At the PET-MAD-S 1.6 (machine-learned potential) level, monoclinic CuInSe2 (copper indium diselenide) (space group C2/m) (remark: doubtful) shows a shear modulus (Hill average) of 13.92 GPa, a Young's modulus (Hill average) of 39.50 GPa, a Poisson's ratio (Hill average) of 0.419, a longitudinal speed of sound in a polycrystal of 3.795 km/s, a transverse speed of sound in a polycrystal of 1.418 km/s and an elastic Debye temperature of 176.0 K. Measurements on CuInSe2 (I-42d) find a shear modulus of 21.81 GPa (polycrystal, 295 K, from pulse-echo speeds of sound), a Poisson's ratio of 0.35 (polycrystal, 295 K, from pulse-echo speeds of sound) and a Debye temperature of 222 K (calorimetric, low-temperature heat capacity). Measurements on CuInSe2 (chalcopyrite, I-42d) find a Young's modulus of 68.8 GPa (ultrasound). Measurements on CuInSe2 (diamond-like, I-42d) find a longitudinal speed of sound of 3.77 km/s (literature experiment) and a transverse speed of sound of 2.1 km/s (literature experiment).